Calculated properties

Crystal, Symmetry, System, Theory, Remark, Result, experiment
TiS2 (titanium disulfide), -, free-standing 2D crystal, PW91, -, E_vac − E_CBM 5.78 eV, -
Al2PSb, R3m, "+1% biaxial strain in the (0001) plane, other dimensions held", MACE-MPA-0 (machine-learned potential), -, lowest zone-center optical phonon frequency (negative if imaginary) 75.48 1/cm, -
rutile-type cobalt(II) fluoride, -, (001)-plane biaxial strain: -1.5%, PBEsol, -, volume per atom 11.2 Å³ per atom, unstrained CoF2 (P42/mnm): volume = 11.69 Å³/atom (diffraction)
L12 TiRh3, -, -, MACE-MPA-0 (machine-learned potential), -, volume per atom 14.4 Å³ per atom, volume = 13.96 Å³/atom (diffraction)
MnGeO3 (manganese metagermanate), R3c, under 5 GPa pressure, rigid-ion Morse (force field), not the ground state; doubtful, volume per atom 9.7 Å³ per atom, MnGeO3 (Pbca) at ambient pressure: volume = 12.07 Å³/atom (diffraction)
Bi2Ni4O9, P21, -, PBE+U, -, largest local spin magnetic moment μ_spin 2.010 μB, -
inverse perovskite Ti3AlN, -, [110] axis strained uniaxially by +2%, HSE06, -, theoretical VBM–CBM gap 0.00 eV, -
V2O5 (vanadium pentoxide), I4/mmm, using the Ta2O5 cell parameters, LDA, -, N(E) within ~0.2 eV of EF 0.397 states/eV per atom, -
ScAlN2, P4/mmm, +1.6% biaxial strain in the (110) plane, HSE03, -, theoretical VBM–CBM gap 1.62 eV, -
gadolinium nickel gallium germanide Gd3Ni2Ga5Ge4, Immm, -, PBE+U, -, formation enthalpy -0.49 eV/atom, -
SrLaGaO4 (strontium lanthanum gallate), I4mm, (100)-plane biaxial strain: -1.5%, HSE06@PBE, -, "theoretical direct gap Eg,dir 5.470 eV", -
K4GeCS6, Cm, using the Ag4GeCS6 cell parameters, HSE06@PBE, -, theoretical VBM–CBM gap 2.80 eV, -
BaSrHf2O6, P4/mmm, -2% uniaxial strain along [001], SevenNet-l3i5 (machine-learned potential), -, strain energy 5.678 meV/atom; longitudinal stress in uniaxial tension (+) or compression (−) -6.446 GPa, -
RhPt2, P-3m1, +2.25% biaxial strain in the (0001) plane, CHGNet 0.3.0 (machine-learned potential), without LO-TO splitting, highest-frequency Γ mode without LO–TO splitting 172 1/cm, -
Hf4Zr3Mn intermetallic, Pmm2, strained +1.12% in shear between [001] and [010], LDA, -, N(E) within ~0.2 eV of EF 1.065 states/eV per atom; spin polarization near EF 4.79 %; largest local spin magnetic moment μ_spin 3.084 μB, -
CoNiZnSn intermetallic, P4mm, (001)-plane biaxial strain: +2.4%, SCAN, -, N(E) within ~0.2 eV of EF 0.485 states/eV per atom; spin polarization near EF -21.55 %; largest local spin magnetic moment μ_spin 1.357 μB, -
SiC, P63/mmc, -, GFN1-xTB (tight binding), -, energy per atom referenced to the P3m1 structure 851.3 meV/atom, -
Ga4Al3N7, R3m, -, LDA, -, formation enthalpy -1.21 eV/atom, -
SnGe2Pb2, R3m, -, PET-OMAD-S (machine-learned potential), -, lowest zone-center optical phonon frequency (negative if imaginary) 10.14 1/cm, -
TiCoAgAl, P4mm, -2.4% biaxial strain in the (001) plane, PBE, -, volume per atom 14.4 Å³ per atom, -
In4As3N, P-43m, -, PBEsol, -, volume per atom 24.5 Å³ per atom, -
Nb4TiCN4, R3m, under 7.5 GPa pressure, LDA, -, N(E) within ~0.2 eV of EF 0.433 states/eV per atom, -
magnesium cadmium zinc telluride Mg2CdZnTe4, Pm, -, PET-OMat-S (machine-learned potential), without LO-TO splitting, highest-frequency Γ mode without LO–TO splitting 264 1/cm, -
magnesium zinc oxide MgZn3O4, Amm2, (010)-plane biaxial strain: -2.4%, PET-MAD-S 1.6 (machine-learned potential), -, volume per atom 12.0 Å³ per atom, -
β-tin telluride, -, (001)-plane biaxial strain: +1%, LDA, -, volume per atom 31.0 Å³ per atom, unstrained SnTe (Fm-3m): volume = 31.55 Å³/atom (diffraction)
iron gold oxide Fe3Au3O8, R32, (0001)-plane biaxial strain: -3%, PBEsol, -, theoretical VBM–CBM gap 0.00 eV, -
Ge2SiN4, Cc, "uniaxial ε_[010] = -3%, ε⊥ = 0", PBEsol, -, static εr 11.3, -
lanthanum iridium germanide LaIr3Ge2, P6/mmm, [1-100] axis strained uniaxially by -1.5%, MACE-MPA-0 (machine-learned potential), without LO-TO splitting, highest-frequency Γ mode without LO–TO splitting 232 1/cm, -
Au2AgIn intermetallic, Pmm2, -, WC, -, N(E) within ~0.2 eV of EF 0.263 states/eV per atom; mean Fermi velocity ⟨vF⟩ 11.54 10⁵ m/s, -
CoFe2 intermetallic, Fmmm, -, PBE, -, N(E) within ~0.2 eV of EF 0.609 states/eV per atom; mean Fermi velocity ⟨vF⟩ 4.133 10⁵ m/s; spin polarization near EF -43.57 %; largest local spin magnetic moment μ_spin 2.590 μB, -
CoPd intermetallic, P4/mmm, -, PET-OMat-S (machine-learned potential), -, energy relative to the R-3m ordering -26.36 meV/atom, -
indium gallium selenide In3GaSe4, P3m1, [11-20] axis strained uniaxially by +2%, PBE+D3(BJ), -, volume per atom 28.5 Å³ per atom, -